DFT results

monoclinic Zr₃₆SiO₃₆ (space group Cm) | GGA-PBEsol | cell volume per atom: 12.7 Å3/atom
orthorhombic Pr₂SiO₄Te (space group Pbcm) | r2SCAN meta-GGA | cell volume per atom: 16.4 Å3/atom [observed: volume = 16.14 Å³/atom (diffraction)]
orthorhombic MnCu₃As₂ (space group Pmma) | r2SCAN meta-GGA | cell volume per atom: 14.6 Å3/atom
orthorhombic Ag₅CrF₈ (space group Pnnm) | r2SCAN meta-GGA | cell volume per atom: 14.5 Å3/atom
triclinic Cu₂₄AsSe₉S₂ (space group P1) | r2SCAN meta-GGA | cell volume per atom: 16.4 Å3/atom
rhombohedral MgInTe₂ (space group R-3m) | r2SCAN+rVV10 | cell volume per atom: 35.8 Å3/atom
monoclinic LuVO₄ (space group P2₁/c), spin-restricted | r2SCAN meta-GGA | cell volume per atom: 12.0 Å3/atom [observed: LuVO4 (I41/amd): volume = 12.80 Å³/atom (298 K, diffraction)]
cubic Fe₆NiGaN (space group F-43m) | r2SCAN meta-GGA | cell volume per atom: 11.3 Å3/atom
tetragonal NaSr₃CrRu₂ReO₁₆ (space group P-4m2) | r2SCAN meta-GGA | cell volume per atom: 16.1 Å3/atom
monoclinic K₄CuCl₅ (space group C2/m) | r2SCANh | cell volume per atom: 30.4 Å3/atom
tetragonal In₂SbTe (space group P4/mmm) | r2SCAN+rVV10 | cell volume per atom: 28.5 Å3/atom
monoclinic Zr₅N₆ (space group C2/m) | r2SCAN meta-GGA | cell volume per atom: 13.1 Å3/atom
Mg5Zn4O9 (space group Cmc21) | r2SCAN meta-GGA | cell volume per atom: 11.8 Å3/atom
tetragonal LiIn₂Ga₂As₃Se₂ (space group I-4m2) | r2SCAN+rVV10 | cell volume per atom: 24.9 Å3/atom
tetragonal LiZn₂BO₄ (space group I-4) | r2SCAN meta-GGA | cell volume per atom: 9.3 Å3/atom
L11 NiCu (space group R-3m) | r2SCAN meta-GGA | cell volume per atom: 10.9 Å3/atom
Ge3SeS2 (space group C2/m) | r2SCAN+rVV10 | cell volume per atom: 22.2 Å3/atom
orthorhombic RuSiAsP (space group Pnma) | GGA-PBEsol | cell volume per atom: 16.0 Å3/atom
monoclinic GdZn₂RuN₁₆H₃₂Cl₈ (space group P2/m) | r2SCAN+rVV10 | cell volume per atom: 9.6 Å3/atom
rhombohedral Bi₄O₉ (space group R-3m) | r2SCAN meta-GGA | cell volume per atom: 15.6 Å3/atom
Hf2Ta2Pb2C3 (space group R-3m) | r2SCAN meta-GGA | cell volume per atom: 16.7 Å3/atom
Zn9O8F2 (space group P-4m2) | r2SCAN meta-GGA | cell volume per atom: 11.9 Å3/atom
triclinic Th₇Zr₃O₂₀ (space group P-1) | r2SCAN meta-GGA | cell volume per atom: 14.0 Å3/atom
monoclinic Ga₁₂O₁₇ (space group C2/m) | r2SCAN meta-GGA | cell volume per atom: 11.5 Å3/atom
sarcopside-type Mg₃(PO₄)₂ | r2SCAN meta-GGA | cell volume per atom: 11.0 Å3/atom [observed: volume = 12.24 Å³/atom (296 K, diffraction)]
Li4Ca4Si2S5 (space group R-3m) | r2SCAN meta-GGA | cell volume per atom: 19.6 Å3/atom
tetragonal AgCu₂TaSe₄ (space group P-42m) | r2SCAN meta-GGA | cell volume per atom: 25.0 Å3/atom
tetragonal CuFeS₂ (space group P-4m2) | r2SCAN meta-GGA | cell volume per atom: 18.0 Å3/atom [observed: volume = 18.03 Å³/atom (diffraction)]
tetragonal DyPaO₄ (space group I4₁/a) | r2SCAN meta-GGA | cell volume per atom: 12.9 Å3/atom
La3LuMo6O24 (space group P1), no spin | r2SCANh | cell volume per atom: 14.6 Å3/atom
trigonal Pt₇Ag₉Ga₂ (space group P3m1) | r2SCAN meta-GGA | cell volume per atom: 16.8 Å3/atom
tetragonal BaMgSbF (space group P4/nmm) | r2SCAN+rVV10 | cell volume per atom: 25.6 Å3/atom